HSE gives Cs2NaAcF6 (Fm-3m) a theoretical bandgap of 8.13 eV.

r2SCAN+U gives SmBiV2W2O12 (P21) a shear modulus G of 85 GPa and a Young's modulus (Y) of 217 GPa.

r²SCAN gives Ge3O3N2 (Pbam) a theoretical bandgap of 2.36 eV.

r²SCAN gives NaRuO2 (111) (C2/m) a γ_surf of 0.99 J m⁻².

GGA-PBEsol gives Nb3Tc4Ga2 (I4/mmm) a mass per unit volume of 9.87 g/cm^3, a signed distance to the hull of all other phases (positive above) of 8 meV/atom and a D(EF) of 0.49 per eV per atom.

r²SCAN predicts that YZr5O12 (P1) has a maximum on-site magnetic moment of 0.46 μ_B.

GGA-PBEsol predicts that Ag2ZnSiTe4 (I-4) (temperature: 300) has a largest eigenvalue of the κl tensor at 300 K (Peierls–Boltzmann equation, DFT-PBEsol) of 1.73 W/(m·K), an orientation-averaged κph at 300 K with all elements monoisotopic, from PBEsol Boltzmann transport of 1.71 W/(m·K), a τ_4ph⁻¹/τ_tot⁻¹ of heat-carrying modes (300 K, BTE, PBEsol) of 23.1 %, a mean free path at which the normalised cumulative κph reaches 0.5 at 300 K in PBEsol BTE calculations of 71.9 nm, a κ_lat (a axis, 300 K, PBEsol BTE) of 1.73 W/(m·K) and a κph,b (300 K, PBEsol BTE) of 1.73 W/(m·K).

strained cells' stresses (r2SCAN) gives Ba2GeAs2P2 (I212121) (temperature: 600, bands: hse06, carriers: electrons, doping: 19) a longitudinal modulus used as AMSET input of 78 GPa.

r2SCAN+DMFT at 600 K with U = 1 eV and J = 0.1 eV predicts that Cu3Rh4O8 (R-3m) (u: 1.0, j: 0.1, double counting: following, bands: r2scan, kelvin: 600) has a relative change in resistivity for a tenfold reduction in the assumed scattering rate of 83 %.

r²SCAN predicts that RbBa2TiO4F (I4/mcm) has a net magnetization of 0.00 Bohr magnetons per atom.

r²SCAN predicts that ordered In0.75Ga0.25N (I-42m) has a theoretical bandgap of 0.26 eV.

optB86b-vdW predicts that TlBi3Te2I6 (C2) has a mass per unit volume of 6.16 g/cm^3 and a signed distance to the hull of all other phases (positive above) of 36 meV/atom.

r2SCAN+rVV10 predicts that HgIn6Te4 (01-1) (P-1) has a γ_surf of 0.41 J m⁻².

When Ag2TiO3 (C2/c) is measured, the volume is 13.18 Å³/atom (diffraction). r2SCAN+U gives Ag2TiO3 (P63cm) a volume of 13.4 Å3/atom.

derived from perturbation theory for the dielectric response (r2SCAN) predicts that V2Mo2O11 (Imm2) has an in-plane optical anisotropy Δn of 0.314.

AMSET without the carriers' screening of phonons (r2SCAN's bands fitted to HSE06's, with spin-orbit coupling) gives Cs2Zn3Se4 (Ibam) (temperature: 900, bands: hse06, carriers: electrons, doping: 19) an n-type Seebeck coefficient S (10¹⁹ cm⁻³, 900 K, AMSET) of -262 μV K⁻¹, a maximum n-type power factor at 900 K (AMSET) of 3.1 μW/(cm K²), an n-type PF_max at 900 K (AMSET, best axis) of 3.3 μW/(cm K²), a best-to-worst-axis S²σ ratio at 900 K from AMSET, at the electron concentration that maximizes the best-axis S²σ of 1.1 and a peak n-type ZT at 900 K with an assumed lattice thermal conductivity of 0.23.

r2SCAN+rVV10 gives Ga2Al7As9 (P63cm) a volume of 22.7 Å3/atom.

r²SCAN gives half-Heusler ZrNiSn (F-43m) a net magnetization of 0.00 Bohr magnetons per atom.

r2SCAN+rVV10 predicts that antiperovskite Ba3SnO (Pm-3m) has a mean absorption cross section per unit volume of a small sphere in water at wavelengths from 400 to 700 nm of 18.9 μm² per μm³.

r²SCAN gives Y2Si2O7 (P21/m) a largest eigenvalue of κ_lat (r2SCAN, phonon BTE, T = 300 K) of 8.05 W/(m·K).

r2SCAN+rVV10 gives Cs2SnTe3 (Pbca) a volume of 47.3 Å3/atom.

Boltzmann equation in r2SCAN predicts that In2GaAl2O6N (P63mc) (temperature: 300) has an orientationally averaged κ_lat at 300 K from r2SCAN of 26.7 W/(m·K), a lattice contribution to the thermal conductivity along the least conducting axis at 300 K, calculated by solving the BTE with the r²SCAN functional of 18.45 W/(m·K), a highest-to-lowest directional ratio of lattice thermal conductivity κl at 300 K obtained by solving the BTE with r2SCAN force constants of 1.67, a mean ratio of phonon line width to phonon frequency at 300 K (DFT-BTE, r2SCAN) of 0.90 % and a ratio of coherence conductivity κc to total lattice thermal conductivity κL at 300 K (BTE with the r2SCAN functional) of 1.08 %.

r2SCAN+rVV10 gives CsTlBr3 (Fm-3m) a net magnetization of 0.00 Bohr magnetons per atom.

r²SCAN gives W4Re3CN2 (P3m1) a shear modulus G of 205 GPa and a Young's modulus (Y) of 523 GPa.

r2SCAN, without spin-orbit coupling, over all directions gives rutile HfO2 an electron effective mass m* of 0.90 m0.

r2SCAN+rVV10 predicts that ZnAlAsSe (R3m) has a mass per unit volume of 4.52 g/cm^3 and an E_coh per atom of 3.51 eV atom⁻¹.

r²SCAN gives Ba2TiO4 (Fmm2) a static dielectric constant of 44.5.

HSE gives In2SnO5 (Pnma) a net magnetization of 0.00 Bohr magnetons per atom.

Meep, on r2SCAN gives ScW2B4 (Immm) a contrast for dense lines and spaces on the mask of 94.4 % and a two-pitch best-focus delta of the mask of 6.7 nm.

r²SCAN predicts that Mn3FePd6 (Cm) has a compression modulus of 152 GPa.

HSE predicts that TlPbTa3O7(TeO3)F2 (Cmc21) has a theoretical minimum direct band gap of 5.06 eV.

r²SCAN gives ScTiTaMoC4 (P-6m2) a mass per unit volume of 7.98 g/cm^3, a signed distance to the hull of all other phases (positive above) of 20 meV/atom, an E_coh per atom of 7.30 eV atom⁻¹ and a D(EF) of 0.22 per eV per atom.